compound & symmetry & case & functional & remark & result & observed \\
\hline
Mg$_{2}$GeSnN$_{4}$ & Pc & (001) plane strained biaxially by +2% & DFT (PBEsol) & - & directional harmonic mean hole mass ⟨1/m$_{h}$*⟩⁻¹ 0.489 mₑ & - \\
2H-tungsten ditelluride & - & - & GW (G0W0 from PBE) & - & computed E$_{g}$ 1.10 eV & WTe2 (1T' monolayer, Pmn21): band gap = 0.06 eV (monolayer, film, doped, ARPES) \\
Ni$_{3}$Au$_{2}$Cd$_{3}$ & Pmmm & (001) plane strained biaxially by +1.6% & DFT (PBE) & without LO-TO splitting & highest phonon wavenumber at q = 0 (without LO–TO splitting) 184 cm^-1 & - \\
Ag$_{3}$Hg & Pm$\bar{3}$m & - & DFT (PBEsol) & - & V/N 17.6 Å³/atom & - \\